Calculated properties

| formula | space group | method | remark | cell volume per atom [A^3/atom] | experiment |
|---|---|---|---|---|---|
| PtCoNiCuRu4 | I4mm, no. 107 | DFT-PBEsol | - | 13 | - |
| RbHgBr3 (rubidium mercury bromide) | C2/m, no. 12 | DFT-PBEsol | - | 36 | - |
| trivanadium tetrasulfide | C2/m, no. 12 | PET-OMat-S (machine-learned potential) | not the ground state | 16 | volume 15.62 Å³/atom (diffraction) |
| IrCu3 | R-3m | DFT-PBEsol | - | 12 | - |
| intermetallic CoAuSn4 | P4/mmm, no. 123 | DFT-HSE06 | - | 22 | - |
| Ba2Ta15O32 (barium tantalum oxide) | R-3, no. 148 | vdW-DF3-opt2 | - | 13 | volume 12.61 Å³/atom (diffraction) |
| SrGaAlS4 (strontium gallium aluminum sulfide) | P4/nbm, no. 125 | DFT-r2SCAN | - | 24 | - |
| diantimony pentaselenide | C2/m, no. 12 | SCAN+rVV10 | - | 33 | - |
| In2Ga2AlN5 | C2 | DFT-r2SCAN | - | 13 | - |
| V2W | C2/m | N12 | - | 14 | - |
| Cs2MgZnTl2F8 | Amm2 | DFT-HSE06 | - | 19 | - |
| Mg2SeTe | R-3m, no. 166 | DFT-HSE06 | - | 23 | - |
| intermetallic AgIn8 | I4/mmm, no. 139 | SevenNet-0 (machine-learned potential) | - | 26 | - |
| Al2Ga2NPAs2 | C2, no. 5 | GFN1-xTB (tight binding) | - | 19 | - |
| BaPbCa2Te4 (barium lead calcium telluride) | P4/mmm, no. 123 | DFT-r2SCAN | - | 36 | - |
| KHg4As3 | P4/mmm | SevenNet-l3i5 (machine-learned potential) | doubtful: it relaxed to a cell whose proportions differ from the given one's by over 8% | 26 | - |
| Fr3KBr4 (francium potassium bromide) | Cmmm, no. 65 | MS0 | - | 48 | - |
| Ti3AlO (titanium aluminum oxide) | Cmcm, no. 63 | r²SCAN+D3(BJ) | - | 13 | - |
| ZrSnS3Se | Pm, no. 6 | r²SCAN+rVV10 | - | 24 | - |
| intermetallic Pd2Cu4Ag | Cm, no. 8 | DFT-PBEsol | - | 13 | - |
| intermetallic Ta2V6Pd | Immm, no. 71 | DFT-PBEsol | - | 14 | - |
| intermetallic La3Ag2Zn | P4/mmm, no. 123 | r²SCAN+SOC | - | 27 | - |
| ZrNiGe | Pnma | DFT-r2SCAN | - | 16 | - |
| Zr4I4Br3Cl | P1 | HSE06+D3(BJ) | - | 27 | - |
| ThRh2B2C | I4/mmm, no. 139 | DFT-r2SCAN | - | 13 | - |
| Ba2CaBiO6 (barium calcium bismuth oxide) | R-3, no. 148 | DFT-r2SCAN | - | 16 | - |
| RuGeSi | P4/nmm, no. 129 | PET-MAD-S 1.6 (machine-learned potential) | - | 15 | - |
| SnGeS4 | I-4, no. 82 | MS1 | - | 27 | - |
| intermetallic CoPd7Pt | Imm2, no. 44 | PET-OMat-S (machine-learned potential) | - | 15 | - |
| intermetallic Mg4AgGa5 | P4/mmm, no. 123 | PET-OMat-S (machine-learned potential) | - | 19 | - |
| LaRuIrB2 (lanthanum ruthenium iridium boride) | I-4m2, no. 119 | DFT-r2SCAN | - | 16 | - |
| Y5SiSe5 | C2/m, no. 12 | SevenNet-l3i5 (machine-learned potential) | - | 27 | - |